{"compound": "InSbO4", "space_group": "P2/c", "method": "r2SCAN", "theoretical density [g/cc]": 6.89, "decomposition energy (negative if stable) [meV per atom]": 10, "cohesive energy (E_coh) [eV atom⁻¹]": 4.43, "experiment": "InSbO4 (monoclinic): density = 6.89 g/cm³"}
{"compound": "Ca2CuGa3P4", "space_group": "R3m", "method": "DD-r2SCANH with spin-orbit coupling", "calculated energy band gap [eV]": 0.70}
{"compound": "CsHf2Ti4GaSi9Te2", "space_group": "P-4m2, tetragonal", "method": "r2SCAN+rVV10", "remark": "with spin-orbit coupling", "decomposition energy (negative if stable) [meV per atom]": 62}
{"compound": "gold", "space_group": "P63/mmc, hexagonal", "method": "r2SCAN+rVV10", "mean linear thermal expansion coefficient at 300 K within the full quasi-harmonic approximation (r2SCAN) [ppm/°C]": 14.7, "fraction of the positive contribution to thermal expansion canceled by modes with negative Grüneisen parameters at 300 K (r2SCAN) [%]": 3, "experiment": "Au (face-centred cubic, Fm-3m): linear thermal expansion coefficient = 14.3 10⁻⁶/K (300 K, literature experimental value)"}
{"compound": "KCo5O8", "space_group": "P21/m, monoclinic", "system": "no spin", "method": "r2SCAN+U", "enthalpy of formation [eV atom⁻¹]": -1.21}
{"compound": "ordered In1.5Ga0.5O3", "space_group": "Ia-3, cubic", "method": "r2SCAN+rVV10", "atomic volume [Å³ per atom]": 12.2}
{"compound": "BiRuS", "space_group": "P21/c, monoclinic", "method": "r2SCAN", "atomic volume [Å³ per atom]": 19.7}
{"compound": "MgIn2SnN4 (230) surface", "space_group": "Pmn21, orthorhombic", "method": "r2SCAN+rVV10", "surface energy [J/m^2]": 1.75}
{"compound": "NaPd6O8", "space_group": "Pm-3, cubic", "method": "r2SCAN", "enthalpy of formation [eV atom⁻¹]": -0.69}
{"compound": "Hf10Ge7", "space_group": "P-31m, trigonal", "system": "He_i", "method": "r2SCAN", "remark": "in a cell of 17 atoms", "binding energy of a single interstitial He atom [eV]": -2.11, "V(host + one He atom) − V(host) [Å^3]": 4.6}
{"compound": "defect chalcopyrite cadmium aluminum selenide", "space_group": "I-4, tetragonal", "method": "derived from HSE06, and from the study of self-trapping (r2SCAN+rVV10, with the carrier's self-interaction removed), with any spin-orbit correction", "calculated band gap (including any spin-orbit correction) minus the self-trapped hole level depth [eV]": 2.12}
{"compound": "Hg3Cd8MoAsTe8Se3 (101) surface", "space_group": "P1, triclinic", "method": "r2SCAN+rVV10", "surface energy [J/m^2]": 0.35}
{"compound": "BiSc3(BO3)4", "space_group": "C2/c, monoclinic", "method": "HSE06", "calculated smallest direct gap [eV]": 5.43, "calculated Eg (with SOC) [eV]": 4.32}
{"compound": "NaSrCaSiO4F", "space_group": "Fmmm", "system": "(110) surface", "method": "r2SCAN", "surface energy [J/m^2]": 0.89}
{"compound": "Mg8Be8Sn16BiP31", "space_group": "P1", "method": "an optimally tuned hybrid with spin-orbit coupling", "calculated energy band gap [eV]": 1.62}
{"compound": "Na6Ba3Zr26N39", "space_group": "P3, trigonal", "method": "a learned potential, on a structure that the potential relaxed and DFT didn't", "volume after relaxation with a machine-learning interatomic potential instead of DFT [Å³ per atom]": 14.33, "MLIP formation energy (MLIP-relaxed structure, no DFT relaxation) [eV atom⁻¹]": -1.507, "ΔE_MLIP vs. competing phases (MLIP-relaxed, not DFT-relaxed) [meV per atom]": 44}
{"compound": "Ba3Sr2Sc4NbO13", "space_group": "P4/mmm, tetragonal", "method": "r2SCAN", "incompressibility [GPa]": 131}
{"compound": "SrLuCuS3", "space_group": "Cmcm, orthorhombic", "method": "HSE06", "calculated smallest direct gap [eV]": 2.49}
{"compound": "Mg3Ta8Os3Ir5Al3Sn5", "space_group": "R3m", "method": "r2SCAN", "incompressibility [GPa]": 191}
{"compound": "Li3CuS2", "space_group": "P42/mcm, tetragonal", "method": "HSE06", "atomic volume [Å³ per atom]": 16.2}
{"compound": "ilmenite NaBiO3", "space_group": "R-3", "method": "HSE06", "calculated smallest direct gap [eV]": 2.87, "calculated Eg (with SOC) [eV]": 2.81, "theoretical density [g/cc]": 6.47, "decomposition energy (negative if stable) [meV per atom]": -7, "experiment": "band gap = 2.53 eV, density = 6.5 g/cm³ (given as relative density)"}
{"compound": "CdZnBe2Te4", "space_group": "I-4, tetragonal", "method": "r2SCAN+rVV10", "calculated smallest direct gap [eV]": 2.38}
{"compound": "K3SbSe3S", "space_group": "R3c", "method": "r2SCAN+rVV10", "theoretical density [g/cc]": 3.43, "decomposition energy (negative if stable) [meV per atom]": 1, "cohesive energy (E_coh) [eV atom⁻¹]": 3.13}
{"compound": "AlB2", "space_group": "P6/mmm", "method": "r2SCAN", "theoretical density [g/cc]": 3.19, "decomposition energy (negative if stable) [meV per atom]": 18, "cohesive energy (E_coh) [eV atom⁻¹]": 5.36, "N(EF) [per eV per atom]": 0.12, "experiment": "density = 3.17 g/cm³ (hexagonal, X-ray)"}
{"compound": "Sc2SbSe", "space_group": "Pnma", "method": "r2SCAN", "atomic volume [Å³ per atom]": 23.4}
{"compound": "MnIr2", "space_group": "Cm, monoclinic", "method": "r2SCAN", "current spin polarization P (majority minus minority) [%]": 0.00, "smallest unscreened plasma frequency for any polarisation direction [eV]": 2.06, "maximum directional plasma frequency ωp,max [eV]": 4.57, "resistivity scaling figure of merit ρ0 × λ [10⁻¹⁶ Ω m²]": 14.6, "best-axis ρλ product [10⁻¹⁶ Ω m²]": 9.8, "(ρλ)_max (worst axis) [10⁻¹⁶ Ω m²]": 29.8}
{"compound": "rubidium lead fluoride", "space_group": "Pnma, orthorhombic", "method": "HSE06", "atomic volume [Å³ per atom]": 21.2}
{"compound": "Ba24Zr3TcO31Cl", "space_group": "P4mm, tetragonal", "method": "r2SCAN", "G-modulus [GPa]": 37, "Young modulus [GPa]": 96}
{"compound": "Ba2AgO3 (110) surface", "space_group": "Immm, orthorhombic", "method": "r2SCAN+rVV10", "surface energy [J/m^2]": 0.70}
{"compound": "CsGeOF", "space_group": "Pna21, orthorhombic", "method": "HSEsol", "calculated energy band gap [eV]": 3.96}
{"compound": "Ca2CdO3", "space_group": "Fddd, orthorhombic", "method": "r2SCAN", "enthalpy of formation [eV atom⁻¹]": -2.58}
{"compound": "NaYMnO4", "space_group": "Pbcm, orthorhombic", "method": "r2SCAN", "remark": "the magnetic order is undecided", "largest site-resolved magnetic moment [μ_B]": 2.26, "μ0M [T]": 0.43, "energetic preference for ferromagnetism over the lowest-lying alternative ordering [meV per magnetic atom]": 0.0}